First-principles data

Within r2SCAN, MgZnPbSnS4 (space group P2/m, No. 10) is found to have a lowest optical phonon at the zone centre (negative if imaginary) of -43.52 cm⁻¹.
AcScTeO6 (space group P312, No. 149) (uniaxial strain ∥ [0001]: -2%) was studied in PBEsol, where its volume equals 14.5 Å³ per atom.
Within HSE06, Ga2Te3 (space group Cc) is found to have a mean distance from Te to its 2 nearest neighbours of 2.636 Å.
ordered LaInSi1.5Ge0.5 (space group P3m1, No. 156) was studied in r2SCAN, where its volume equals 24.2 Å³ per atom.
Within optB88-vdW, AlSb (under +0.75% shear between [110] and [001]) is found to have an energy relative to the unstrained cell of 0.201 meV/atom and a shear stress of 0.285 GPa.
Zr2VIn3 (space group R-3m, No. 166) was studied in r2SCAN, where its lowest optical phonon at the zone centre (negative if imaginary) equals 38.10 cm⁻¹.
GaAlNP (space group P3m1, No. 156) (uniaxial strain ∥ [11-20]: -2.25%) was studied in SevenNet-l3i5 (machine-learned potential), where its volume equals 15.3 Å³ per atom.
Within r2SCAN, SrPd2P2 (space group P4/mmm, No. 123) is found to have a resistivity times mean free path, ρλ (along c) of 15.01 10⁻¹⁶ Ω m².
As measured, Cu2InGaTe4 (alloy, I-42d) has a band gap of 1.27 eV (film, optical absorption). Within HSE06, Cu2InGaTe4 (space group I-42m) (+0.5% biaxial strain in the (001) plane) is found to have a computed band gap of 0.79 eV.
Within HSE12, ZrNbSn2Sb2 (space group P4mm, No. 99) is found to have a computed band gap of 0.00 eV.
InGa2P3 (space group I-4m2, No. 119) was studied in LDA, where its volume equals 21.5 Å³ per atom.
As measured, unstrained YOF (R-3m) has a band gap of 7.2 eV (powder). tetragonal YOF (under +1.5% shear between [110] and [001]) was studied in HSE06, where its computed smallest direct gap equals 6.881 eV.
PbZn3S2Se2 (space group Cmm2, No. 35) was studied in OFR2, where its formation energy equals -0.64 eV per atom.
TaNb (space group Fd-3m) was studied in HSEsol, where its computed band gap equals 0.00 eV.
CdAl2Te4 (space group I422, No. 97) was studied in AM05, where its computed band gap equals 0.00 eV.
LaGa3Al (space group I4mm, No. 107) was studied in AM05+SOC, where its density of states within about 0.2 eV of the Fermi level equals 0.377 states/eV per atom.
TiVMoIr (space group F-43m, No. 216) was studied in PBEsol, where its elastic Debye temperature equals 449.9 K.
Within PBEsol, BaZn2GeGa (space group I4mm, No. 107) is found to have a Poisson's ratio (Hill average) of 0.227, a longitudinal speed of sound in a polycrystal of 4.139 km/s, a transverse speed of sound in a polycrystal of 2.460 km/s and an elastic Debye temperature of 294.2 K.
Within PET-OMat-S (machine-learned potential), Na2HgSiS4 (space group I-42m) (on the lattice of Ag2HgSiS4) is found to have a lowest optical phonon at the zone centre (negative if imaginary) of 26.94 cm⁻¹.
Within LDA, TiTeSe2S2 (space group P-1, No. 2) (+2.4% isotropic strain within the (100) plane) is found to have a density of states within about 0.4 eV of the Fermi level of 0.335 states/eV per atom, an energy relative to the unstrained cell of 6.941 meV/atom and a mean in-plane stress, positive in tension of 1.976 GPa.
Within PBEsol, Nb2IrRh (space group P4/mmm) is found to have a volume of 15.5 Å³ per atom.
KCdSbI5Br (space group P1, No. 1) was studied in PBEsol, where its volume equals 41.2 Å³ per atom.
Measurements on ScS (Fm-3m) find a volume of 17.23 Å³/atom (diffraction). rock-salt ScS (space group Fm-3m, No. 225) was studied in PBEsol, where its volume equals 17.0 Å³ per atom.
ordered Hf0.5Ti0.5S2 (space group C2/c, No. 15) was studied in rVV10, where its lowest optical phonon at the zone centre (negative if imaginary) equals 47.45 cm⁻¹.
Within MACE-MPA-0 (machine-learned potential), ScZrCdZn (space group P4mm) is found to have a bulk modulus of 73 GPa.
NbCu3 (space group I4/mmm, No. 139) was studied in AM05, where its computed band gap equals 0.00 eV.
Within r2SCAN, CuAsS (space group P-3m1) (-2.4% biaxial strain in the (10-10) plane, other dimensions held) is found to have a mean distance to the nearest neighbour of 2.223 Å, a shortest distance from S to its first shell of neighbours of 2.139 Å and a longest distance from S to its first shell of neighbours of 2.227 Å.
V3GaN (space group Cmcm, No. 63) was studied in r2SCAN+D3(BJ)-ATM, where its formation energy equals -0.79 eV per atom.
TiTaW2 (space group Pmmm) was studied in r2SCAN, where its phonon-limited resistivity at 300 K equals 16.2 μΩ cm.
MgSiF6 (space group R-3) was studied in HSE06, where its volume equals 11.8 Å³ per atom.
In experiments on Fe3Ga (Fm-3m), the ordered moment is 2.5 μB (for Fe). Within r2SCAN+rVV10, D03 Fe3Ga is found to have a density of states within about 0.2 eV of the Fermi level of 0.949 states/eV per atom, a mean Fermi velocity of 2.892 10⁵ m/s, a spin polarisation near the Fermi level of -65.47 % and a largest spin moment on one atom of 2.678 μB.
ScNbMoGa (space group P4mm, No. 99) (+1% biaxial (110) strain at constant perpendicular cell length) was studied in r2SCAN (remark: without LO-TO splitting), where its highest zone-center phonon equals 262 cm⁻¹.